Calculated properties

Compound & Symmetry & Case & Theory & Remark & Result & lab value \\
\hline
cubic RbMgCl$_{3}$ & - & neutral chlorine vacancy (VCl), cell size N$_{atoms}$ = 40 & HSE & - & mean radial displacement of the defect's first coordination shell (positive outward) -0.043 Å; maximum host-atom displacement Δr$_{max}$ 0.054 Å & - \\
Ge2Te3 & R-3m & (11-20) surface, 10.1 Å film & GGA-PBEsol & - & density of states N(E) averaged over approximately E$_{F}$ ± 0.2 eV 0.439 states/eV per atom & - \\
Ni5Ge2 & Cccm & neutral Ge vacancy, 28-atom cell & GGA-PBEsol & - & density of states N(E) averaged over approximately E$_{F}$ ± 0.4 eV 0.860 states/eV per atom & - \\
MgNbIrNi & F-43m & - & GGA-PBEsol & - & density of states N(E) averaged over approximately E$_{F}$ ± 0.4 eV 0.856 states/eV per atom & - \\
Cu$_{3}$Sn & P6$_{3}$/mmc & (11$\bar{2}$0) face, 5.5 Å slab & r²SCAN & - & mean nearest-neighbour distance 2.452 Å; slab thickness d between the centres of the outermost atoms 4.132 Å; shortest nearest-neighbor distance 2.412 Å & - \\
AuIn$_{4}$Sb & R$\bar{3}$m & (11$\bar{2}$0) face, 6.9 Å slab & HSE & doubtful: it includes the strain energy of another functional's geometry & surface energy σ 0.43 J/m^2 & - \\
Pb$_{2}$HgO$_{2}$Cl$_{2}$ & C2/m & (010) face, 3.9 Å slab & HSE & - & calculated lowest direct band-gap energy E$_{dir}$ 4.153 eV & - \\
chalcopyrite AgAlS$_{2}$ & - & lead at the silver position (PbAg), 1 in every 8 substituted & HSE & - & calculated max. energy gap near E$_{F}$ 2.421 eV; calculated energy gap between occupied and unoccupied states 0.000 eV & undoped AgAlS2 (chalcopyrite, I-42d): band gap 3.13 eV \\
spinel MnO$_{2}$ & - & - & HSE & not the ground state & magnetic moment per atom 1.00 μ_B/atom & - \\
GaAl$_{2}$As$_{2}$Sb & Imm2 & - & HSE12s & - & calculated lowest direct band-gap energy E$_{dir}$ 1.666 eV & - \\
Cr$_{8}$Rh & I4/mmm & neutral interstitial nitrogen atom ($\mathrm{N_{i}}$), cell size N$_{atoms}$ = 27 & AM05 & - & density of states N(E) averaged over approximately E$_{F}$ ± 0.4 eV 1.103 states/eV per atom & - \\
NaCl-type MnN & - & hydrogen at the nitrogen position (HN), 1 in every 16 substituted & r²SCAN & not the ground state & substitutional energy 1.63 eV & - \\
Hf$_{5}$In & P4/mmm & - & r²SCAN & - & calculated VBM–CBM gap 0.00 eV & - \\
Ru$_{2}$IrRhCo$_{3}$ & Pm & - & PET-OMat-S (machine-learned potential) & - & atomic volume 12.9 Å3/atom & - \\
U$_{4}$ReOsAl$_{6}$ & P$\bar{3}$m1 & (10$\bar{1}$0) face, 13.6 Å slab & rVV10 & doubtful: the cells may differ in a second way, such as a distortion that only some of them made, so their differences needn't come from the stated change & magnetic moment per atom 0.22 μ_B/atom & - \\
cubic Cu$_{3}$N & - & silver at the copper position (AgCu), 1 in every 24 substituted & r2SCAN+SOC & doubtful: it includes the strain energy of another functional's geometry & substitutional energy 0.82 eV & - \\
YNiP2 & I-4m2 & - & GGA-PBEsol & - & bulk modulus 134 GPa & - \\
Sc$_{6}$TaO$_{12}$ & R$\bar{3}$ & (10$\bar{1}$1) face, 11.8 Å slab & HSE & - & WF 7.19 eV & - \\
GaAl$_{2}$P$_{2}$Sb & Cm & (010) face, 6.0 Å slab & HSE12s+SOC & doubtful: it includes the strain energy of another functional's geometry & surface energy σ 0.82 J/m^2 & - \\
ThPt$_{2}$B$_{2}$C & I4/mmm & (100) face, 5.7 Å slab & r2SCAN+SOC & - & calculated VBM–CBM gap 0.00 eV & bulk ThPt2B2C (I4/mmm): band gap 0 eV (a metal, no gap) \\
MgNb2Rh3 & P4/mmm & (110) surface, 8.3 Å film & BEEF-vdW & - & WF 4.54 eV & - \\
TlAlMo$_{2}$O$_{8}$ & P$\bar{3}$m1 & - & GGA-PBEsol & - & heat of formation -2.11 eV per atom & - \\
ZrS2 & P63mc & Cl substituting for S (site 1 of 2), 1 in 16 & r2SCAN+D3(BJ) & - & substitutional energy -0.19 eV & - \\
YSeO$_{3}$F & P2$_{1}$/m & (010) face, 10.5 Å slab & CHGNet 0.3.0 (machine-learned potential) & - & surface energy σ 0.29 J/m^2 & - \\